Calculations on zinc-blende CdTe (F-43m) (+3% biaxial strain in the (001) plane, other dimensions held) with DFT-LDA (remark: without LO-TO splitting) yield a highest zone-center phonon frequency of 134 cm⁻¹. Experimentally, unstrained CdTe (F-43m) has a highest zone-centre phonon of 141 cm⁻¹ (Raman scattering).